First-principles data

Within r2SCAN meta-GGA, Pt2Pd2Mg (space group Immm) (remark: without LO-TO splitting) is found to have a top zone-centre optical mode of 277 cm-1.

cubic La2 Si1 Zn1 (space group Fm-3m, no. 225) was studied in DFT (PBEsol) (remark: without LO-TO splitting), where its top zone-centre optical mode equals 215 cm-1.

Within DFT-LDA, monoclinic C1 Ge1 Si1 Sn1 (space group Cc, no. 9) (pressurized to 10 GPa) (remark: without LO-TO splitting) is found to have a top zone-centre optical mode of 833 cm-1.

Within rVV10, hexagonal Ga4 S1 Se3 (space group P6_3mc, no. 186) (remark: without LO-TO splitting) is found to have a top zone-centre optical mode of 308 cm-1. When Ga4 S1 Se3 (alloy, P-6m2) is measured, the highest zone-centre phonon is 324.9 cm⁻¹ (300 K, Raman scattering).

Within HSE06 hybrid DFT, orthorhombic C1 Ge3 Si2 Sn2 (space group Amm2, no. 38) (under uniaxial strain of -4.5% in the [001] direction, other dimensions fixed) (remark: without LO-TO splitting) is found to have a top zone-centre optical mode of 571 cm-1.

HfPtNiSi2 (space group I-4m2) was studied in HSE06 hybrid DFT (remark: without LO-TO splitting), where its top zone-centre optical mode equals 538 cm-1.

CdSnSiO5 (space group C2/c) (-0.8% uniaxial strain along [001]) was studied in DFT (PBEsol) (remark: without LO-TO splitting), where its top zone-centre optical mode equals 929 cm-1.

Within r2SCAN meta-GGA, cubic Po1 Sn1 (space group F-43m, no. 216) (remark: without LO-TO splitting) is found to have a top zone-centre optical mode of 98 cm-1.